Crystal  Space group  System  Method  Remark  Result  experimental value
monoclinic TiVSn2S8  P2/m, No. 10  ε_biax = +1% in the (001) plane  r2SCAN+D3(BJ)  -  magnetic moment 0.08 μ_B/atom  -
rhombohedral Mg4CdS3Se2  R3m, No. 160  -  HSE06 hybrid DFT  doubtful: it includes the strain energy of another functional's geometry  enthalpy of formation -1.30 eV per atom  -
monoclinic PdSnBiSb  Pm, No. 6  -  PBEsol+DMFT  -  maximum long-time d-shell magnetic moment in the paramagnetic phase 0.019 Bohr magnetons; max. instantaneous d moment 0.698 Bohr magnetons; mass enhancement m*/m 1.011  -
rhombohedral PbCd3S3Te  R3m, No. 160  -  r2SCAN meta-GGA  -  enthalpy of formation -0.62 eV per atom  -
2H-WSSe  P63mc, No. 186  -  optB88-vdW  -  calculated Eg 0.91 eV  WSSe (P3m1): optical gap = 1.89 eV (film, 1 layer, 4 K, reflectance contrast and photoluminescence)
monoclinic Hf3Ti2S5Se5  Cm, No. 8  ε_biax = -1% in the (010) plane  rVV10  -  cell volume per atom 22.9 Å³/atom  -
orthorhombic HgZn4S3Se2  Imm2, No. 44  ε_biax = -1.2% in the (100) plane  PET-OMat-S (machine-learned potential)  -  strain energy 2.315 meV atom⁻¹; mean in-plane stress σ∥ (positive = tensile) -1.370 GPa  -
orthorhombic La2PdPtAu2Al4  Amm2, No. 38  -  r2SCAN+SOC  doubtful  density of electronic states g(E) within roughly 0.2 eV on either side of the Fermi level 0.544 states/eV per atom  -
tetragonal CuAlSeS  P-4, No. 81  -  DFT (PBEsol)  -  hole effective mass (harmonic mean over directions) 0.523 m_e  -
Ge2Bi2S5  P-3m1  -  optPBE-vdW  -  calculated min. direct gap 0.817 eV  -
monoclinic digallium tetrabromide  C2/m, No. 12  P = 1.5 GPa  rev-vdW-DF2  -  cell volume per atom 29.3 Å³/atom  -
Cs2K4I5Br  Amm2  +3.6% shear strain between [001] and [010]  HSE06 hybrid DFT  -  electron effective mass 0.37 m_e  -